Calculated properties

Task: estimate the PBE0 result for Na$_{2}$SiO$_{3}$ (Cmc2$_{1}$, No. 36).
Answer: cell parameter a 10.528 Å, length of lattice vector b 6.087 Å and length of lattice vector c 4.817 Å
When it is measured, a = 10.43, b = 6.02, c = 4.81 Å (diffraction, on the paper's own axes).

Q: What does revPBE+D3 give for manganese tungstate (P2/c, #13) (remark: D3 may have made this false)?
A: The cell parameter a is 4.753 Å, the length of lattice vector b is 5.759 Å, the length of lattice vector c is 4.996 Å and the β is 91.07 degrees.
Measurements on it find a = 4.824, b = 5.75, c = 4.99 Å (on the paper's own axes).

Task: estimate the AM05 result for CdI2-type TiTe$_{2}$.
Answer: cell parameter a 3.690 Å and length of lattice vector c 6.549 Å
As measured, it has a = 3.79, c = 6.45 Å (CdI2 type).

Task: estimate the vdW-DF3-opt2 result for Li2In2SiS6 (Cc).
Answer: cell parameter a 12.091 Å, length of lattice vector b 6.974 Å, length of lattice vector c 12.083 Å and β 110.40 degrees
In experiments on it, a = 12.074, b = 7.022, c = 12.08 Å (single crystal, 296 K, single-crystal diffraction, on the paper's own axes).